DFT results

ZrMoP (P$\bar{6}$2m) by DFT-PBEsol => mean linear thermal expansion coefficient at 300 K (full QHA, PBEsol) 6.7 ×10⁻⁶ K⁻¹, proportion of the expansion from γ > 0 modes offset by γ < 0 modes at 300 K in PBEsol 0.0 %
Hf2Si (I4/mcm), compare: elements by DFT-PBEsol => E$_g$ (PBEsol) 0.00 eV
PbHfO$_3$ (lead hafnate) (Ima2) by DD-r²SCANH with spin-orbit coupling => calculated band gap 4.16 eV; vs experimental value: PbHfO3 (perovskite, Pbam): band gap = 3.4 eV (optical measurement)
NaSnCl$_3$ (sodium tin trichloride) (R$\bar{3}$) by DFT-r2SCAN => net spin moment 0.00 μB/atom
NaTlBi2 (P4/mmm) by DFT-PBEsol => thermal pressure coefficient at 300 K (PBEsol) 3.43 MPa/K, adiabatic dT/dP at T = 300 K (DFT-PBEsol) 18.6 K/GPa
K2Ti6O13 (C2/m) by HSE06, on the structure from r²SCAN => ε$_∞$ (HSE06) 3.68
ordered NaCd$_{0.5}$Zn$_{0.5}$F$_3$ (R3) by an optimally tuned hybrid (PBE-based) => tuned fraction of short-range exact exchange 43.1 %, spatial spread of the Wannier orbital on which the hybrid functional is tuned 0.68 Å²
BaCu$_4$Se$_3$ (Cmcm) by DFT-HSE06 => calculated band gap 1.14 eV